Formula & Space group & Method & V/N [Å3/atom] & experiment \\
\hline
SiC & P63/mmc & DFT (PBEsol) & 8.4 & SiC (24-layer polytype, R3m): volume 10.37 Å³/atom (diffraction) \\
face-centered cubic Ag & - & SCC-DFTB (tight binding) & 19.3 & volume 17.05 Å³/atom (293 K, diffraction) \\